Calculated properties

At the r2SCAN level, millerite (NiS) [R3m] shows a lattice constant a of 9.504 Å, a lattice constant c of 3.125 Å, a density of 5.549 g/cm³, a mean distance to the nearest neighbour of 2.246 Å and a shortest distance between two atoms of 2.246 Å. Experimentally, it has a = 9.62, c = 3.149 Å (millerite, 298 K, X-ray powder diffraction) and a density of 5.5 g/cm³ (millerite, specific gravity).
According to r2SCAN, Ag₄Zn₃ [Cmmm] has a lattice constant a of 4.949 Å, a lattice constant b of 8.572 Å and a lattice constant c of 5.308 Å.
According to r2SCAN+D3(BJ), Mo₃VSe₆Te₂ [Cm] has a lattice constant a of 6.728 Å, a lattice constant b of 26.41 Å and a lattice constant c of 3.362 Å.
According to r2SCAN, Lu substituting for Sc (site 2 of 2) in YSc4In3N8 [P2/m] (1 in 12) has a lattice constant a of 7.936 Å, a lattice constant b of 3.281 Å, a lattice constant c of 8.051 Å, a mean distance from the doped site to its 6 nearest neighbours of 2.324 Å and a change in volume per atom of 0.669 %.
According to r2SCAN, Cu3NbSeTe3 [R3m] has a lattice constant a of 8.279 Å and a lattice constant c of 10.34 Å.
According to r2SCAN, Pb substituting for In (site 2 of 3) in CoIn6 [P4/mmm] (1 in 24) has a lattice constant a of 4.449 Å, a lattice constant c of 8.247 Å, a mean distance from the doped site to its 12 nearest neighbours of 3.371 Å and a change in volume per atom of 0.950 %.
At the PBEsol level, barium at the strontium position (Ba_Sr) (8-fold site) in Sr₆Zn₅Al [Cmmm] (dopant: Ba, 8.33%) shows a lattice constant a of 5.431 Å, a lattice constant b of 16.29 Å, a lattice constant c of 7.755 Å, a mean distance from the doped site to its 8 nearest neighbours of 3.387 Å and a change in volume per atom of 1.056 %.
At the r2SCAN level, Rb4AuBr3 [Cmmm] shows a lattice constant a of 9.829 Å, a lattice constant b of 13.88 Å and a lattice constant c of 4.896 Å.
According to PBEsol, bromine at the selenium position (Br_Se) (site 1 of 4) in KSb₂Se₄ [P1̄] (substituted fraction x = 1/16) has a lattice constant a of 6.294 Å, a lattice constant b of 7.062 Å, a lattice constant c of 9.443 Å, a mean distance from the doped site to its 2 nearest neighbours of 3.050 Å and a change in volume per atom of 0.763 %.
According to r2SCAN, Pd substituting for Ru (14-fold site) in Ru2PtNiAl4 [P4mm] (1 in 8) has a lattice constant a of 3.019 Å, a lattice constant c of 11.59 Å, a mean distance from the doped site to its 14 nearest neighbours of 2.776 Å and a change in volume per atom of 0.239 %.
According to r2SCAN, In8N3As5 [Pmm2] has a lattice constant a of 4.006 Å, a lattice constant b of 16.22 Å and a lattice constant c of 5.639 Å.
According to r2SCAN, In substituting for Al in Zn3Al [I4/mmm] (1 in 8) has a lattice constant a of 3.929 Å, a lattice constant c of 7.857 Å, a mean distance from the doped site to its 12 nearest neighbours of 2.853 Å and a change in volume per atom of 1.883 %.
According to r2SCAN, magnesium at the indium position (Mg_In) in Ni₃InSn₂ [P6/mmm] (substituted fraction x = 1/6) has a lattice constant a of 5.276 Å, a lattice constant c of 4.218 Å, a mean distance from the doped site to its 6 nearest neighbours of 2.646 Å and a change in volume per atom of -0.308 %.
At the r2SCAN level, phosphorus at the antimony position (P_Sb) in In₃Ga₃As₅Sb [Pmm2] (substituted fraction x = 1/4) shows a lattice constant a of 4.189 Å, a lattice constant b of 12.56 Å, a lattice constant c of 5.960 Å, a mean distance from the doped site to its 4 nearest neighbours of 2.481 Å and a change in volume per atom of -1.442 %.
At the PBEsol level, cobalt at the nickel position (Co_Ni) (5-fold site) in UNi₂As₂ [Cmme] (substituted fraction x = 1/12) shows a lattice constant a of 5.838 Å, a lattice constant b of 5.839 Å, a lattice constant c of 9.019 Å, a mean distance from the doped site to its 5 nearest neighbours of 2.279 Å and a change in volume per atom of -0.329 %.
At the r2SCAN level, NbPdSi [Pnma] shows a lattice constant a of 6.465 Å, a lattice constant b of 3.749 Å and a lattice constant c of 7.458 Å. Experiment gives NbPdSi (Pnma) a = 6.43, b = 3.767, c = 7.444 Å (Guinier powder X-ray diffraction, on the paper's own axes).
At the r2SCAN level, MgHfZr₆ [P4/mmm] shows a lattice constant a of 4.508 Å and a lattice constant c of 9.009 Å.
According to r2SCAN, CoNi₂Ga₆ [P3̄m1] has a lattice constant a of 3.992 Å and a lattice constant c of 9.639 Å.
According to r2SCAN, Zn substituting for Sc in YScPd [P31m] (1 in 9) has a lattice constant a of 7.057 Å, a lattice constant c of 4.712 Å, a mean distance from the doped site to its 12 nearest neighbours of 3.115 Å and a change in volume per atom of -2.068 %.
At the r2SCAN+D3(BJ) level, tin at the antimony position (Sn_Sb) (site 2 of 2) in AuSb₄Te₇ [P3̄m1] (substituted fraction x = 1/12) shows a lattice constant a of 4.248 Å, a lattice constant c of 23.57 Å, a mean distance from the doped site to its 6 nearest neighbours of 3.098 Å and a change in volume per atom of -0.646 %.
According to PBEsol, molybdenum at the tantalum position (Mo_Ta) in LiTaO₃ [Cmcm] (substituted fraction x = 1/6) has a lattice constant a of 6.542 Å, a lattice constant b of 7.594 Å, a lattice constant c of 5.611 Å, a mean distance from the doped site to its 5 nearest neighbours of 1.922 Å and a change in volume per atom of -0.280 %.
According to rVV10, Bi substituting for Se (site 2 of 5) in Ti2Sn3Se10 [P-1] (1 in 20) has a lattice constant a of 3.768 Å, a lattice constant b of 9.020 Å, a lattice constant c of 12.65 Å and a change in volume per atom of 5.672 %.
At the r2SCAN level, radium at the rubidium position (Ra_Rb) in RbCuO [I4/mmm] (substituted fraction x = 1/12) shows a lattice constant a of 9.496 Å, a lattice constant c of 5.834 Å, a mean distance from the doped site to its 4 nearest neighbours of 2.745 Å and a change in volume per atom of 0.636 %.
At the r2SCAN level, tin at the carbon position (Sn_C) in Ge₆Si₃C [I4̄m2] (substituted fraction x = 1/5) shows a lattice constant a of 3.849 Å, a lattice constant c of 27.25 Å, a mean distance from the doped site to its 4 nearest neighbours of 2.655 Å and a change in volume per atom of 2.939 %.